According to r2SCAN+rVV10, orthorhombic Be3PON3 in Cmc2_1 has a total magnetic moment per atom of 0.00 Bohr magnetons per atom. According to r²SCAN, orthorhombic In2Au11Ag7 in Pmm2 has a V/N of 17.8 Å³/atom. According to G₀W₀@r2SCAN, with the vacuum from r2SCAN, the (100) B-tantalum(V) oxide surface in C2/c (remark: about 0.6 eV less on a face of like energy) has a G₀W₀ ionisation potential (IP) of 9.05 eV and an EA (G0W0) of 4.05 eV. When Ta2O5 (phase not stated) is measured, the electron affinity is 3.3 eV. According to HSE, monoclinic InZn2MgNaS5 in P2_1/m has a theoretical VBM–CBM gap of 2.62 eV. According to r²SCAN, hexagonal ZnBe3CuSc in P-6m2 has a V/N of 12.1 Å³/atom. According to r²SCAN, tetragonal GaFe14Si in P4/mmm has a total magnetic moment per atom of 2.31 Bohr magnetons per atom. At the r²SCAN level, tetragonal Al10Ga4Sr12O32Te in I-4 shows a V/N of 16.4 Å³/atom. According to r²SCAN, CsGdRu4Si4 in P4/mmm (remark: the magnetic order is undecided) has a max. atomic moment of 7.05 μB, a J_s of 0.00 T, a Fermi-level spin polarization magnitude of 0.00 % and an energy of the lowest non-ferromagnetic order relative to the ferromagnetic state of -1 meV per magnetic atom. At the r2SCAN0 level, Sr4MgZnPt6F36 in P1 shows a theoretical VBM–CBM gap of 5.51 eV. According to r²SCAN, trigonal Sr3TeSe2 in P-3m1 has an ε_elec from r2SCAN of 4.99. At the r²SCAN level, orthorhombic Pd5Ni6W4 in Immm shows a ρ_calc of 13.52 g/cc, an E_coh of 5.37 eV atom⁻¹ and a total density of states (TDOS) at E_F of 0.64 per eV per atom. At the r²SCAN level, Sm3InS6 in Pnnm shows a V/N of 22.4 Å³/atom. In the lab, it shows a volume of 21.95 Å³/atom (diffraction). At the band alignment in G0W0 (on r2SCAN's bands) level, the (100) monoclinic Ac4SbSi2O8Br surface in P2_1/m shows an IP (G0W0, most stable surface) of 4.79 eV and an EA (G0W0) of 1.24 eV. According to DD-r2SCANH with spin-orbit coupling, monoclinic V2U2CuKO12 in Pc has an excess of the smallest direct bandgap over the fundamental bandgap at the DD-r2SCANH level of 0.00 eV. At the r2SCAN, against HSE06's band edges level, cobalt substituting for nickel (Co_Ni) in monoclinic Ni3Zn2O8 in C2/m shows a donor ionisation energy (E_C − E_D) of 1.30 eV, a depth of the deepest CTL from the closest band edge of 1.02 eV, an E_A − E_V of 1.70 eV, a classical carrier capture barrier ΔE_b of 3.08 eV and an E_peak of the acceptor emission of 1.18 eV. According to r2SCAN+rVV10, cubic francium oxide (Fr2O) in Fm-3m has a total magnetic moment per atom of 0.00 Bohr magnetons per atom.